Simulation summary

crystal	space group	system	theory	result	measured
Zr2MoWN4	P-6m2	periodic 1/1 multilayer	PW91	atomic volume 12.9 A^3/atom	-
CuAgPdSn	P21	2 + 2 superlattice	PET-OMat-S (machine-learned potential)	atomic volume 16.7 A^3/atom	-
AlSbO4	P6_3mc	-	DFT (PBE)	formation energy -1.84 eV/atom	-
TaTiRu2Rh2Co2	Pmmm	periodic 2/2 multilayer	DFT (PBE)	atomic volume 13.7 A^3/atom	-
Hf2SiGeO8	Cmmm	periodic 2/2 multilayer	DFT (PBEsol)	hole effective mass (harmonic mean over directions) 1.939 m_0	-
LiAgTa2O6	R-3	periodic 2/2 multilayer	MACE-MPA-0 (machine-learned potential)	formation energy -2.49 eV/atom	-
ZrSi2CGe2	Imm2	-	DFT (PBEsol)	calculated bandgap energy 0.00 eV	-
BaSrZn2N2F2	P4mm	periodic 1/1 multilayer	DFT (PBE)	mass per unit volume 5.606 g/cc; mean nearest-neighbour distance 2.322 Å; a-axis lattice constant 3.777 Å; unit cell dimension c 8.755 Å; Ba–neighbour distance averaged over the 4 closest atoms 2.611 Å; Sr–neighbour distance averaged over the 4 closest atoms 2.416 Å	-
IrPd	P4/mmm	periodic 1/1 multilayer	r2SCAN meta-GGA	calculated bandgap energy 0.00 eV	-
2H-CuAlO2	-	-	DFT (PBEsol)	mass per unit volume 5.127 g/cc; mean nearest-neighbour distance 1.868 Å; a-axis lattice constant 2.850 Å; unit cell dimension c 11.29 Å; Al–neighbour distance averaged over the 6 closest atoms 1.908 Å	a = 2.863, c = 11.314 Å; CuAlO2 (rhombohedral, R-3m): density 5.104 g/cm³ (X-ray)
LiAgF	C2/m	periodic 2/2 multilayer	DFT (PBEsol)	atomic volume 13.9 A^3/atom	-
L12 Ni3Fe	-	-	PET-OMat-S (machine-learned potential)	atomic volume 11.0 A^3/atom	volume 11.14 Å³/atom (diffraction)